Simulation summary

BN [F-43m] | LAK (remark: without LO-TO splitting) | highest zone-center phonon 1048 cm⁻¹; vs experiment: highest zone-centre phonon 1055 cm⁻¹ (zinc blende, UV Raman)
chalcopyrite AgInS2 | LAK | formation energy -0.71 eV per atom
CoGa3 [P42/mnm] | OFR2 | spin moment of Co 0.00 μB
L12 FeNi3 [Pm-3m] | HSEsol | volume 10.8 Å³ per atom; vs experiment: volume 11.14 Å³/atom (diffraction)
delta′-LiAl3 [Pm-3m] | AM05 | formation energy -0.07 eV per atom
AuI [P42/ncm] | DFT (r2SCAN) | formation energy -0.09 eV per atom; vs experiment: formation enthalpy 0.2 kcal/mol (298 K)
alpha-Ti2O3 | MS2 | elastic constant C33 317 GPa | elastic constant C44 108 GPa | elastic constant C66 97.7 GPa
Zr5Sn3 [P63/mcm] | LAK | formation energy -0.55 eV per atom; vs experiment: formation enthalpy -569.6 kJ/mol, or -0.7379 eV/atom (direct synthesis calorimetry)
DyCuGe [P63mc] | DFT (r2SCAN) | longitudinal speed of sound 4.36 km/s | transverse speed of sound 2.53 km/s | Debye temperature 309 K
PtAs2 [Pa-3] | r²SCAN+rVV10 | elastic constant C33 342 GPa | elastic constant C44 82.3 GPa | elastic constant C66 82.3 GPa
Nd3Ni13B2 [P6/mmm] | RPBE (remark: in its own antiferromagnetic order; 4f moments left out) | magnetic moment 0.00 μB per atom; vs experiment: Nd3Ni13B2 (phase not stated): saturation moment per atom 0.381 μB (4.2 K, at 9 T)
Ba2HgS5 [Pnma] | r²SCAN-L | lattice constant a 12.227 Å | lattice constant b 8.708 Å | lattice constant c 8.396 Å; vs experiment: a = 12.19, b = 8.677, c = 8.371 Å (293 K, diffraction, on the paper's own axes)
TiOCl [Pmmn] | revPBE+D3 | magnetic moment 0.00 μB per atom
GdVO4 [I41/amd] | hybrid DFT (HSE06) | bulk modulus 130 GPa; vs experiment: bulk modulus 114.6 GPa (powder, ultrasonic measurements)
Er2CdS4 spinel, r²SCAN-relaxed geometry | DD-r²SCANH (remark: 4f levels left out) | calculated least direct gap 2.65 eV; vs experiment: band gap 1.8 eV (spinel)
1T-GeI2, lattice parameters and atomic positions from r2SCAN+rVV10 | CAM-B3LYP | calculated least direct gap 5.15 eV; vs experiment: band gap 2.59 eV (optical measurement)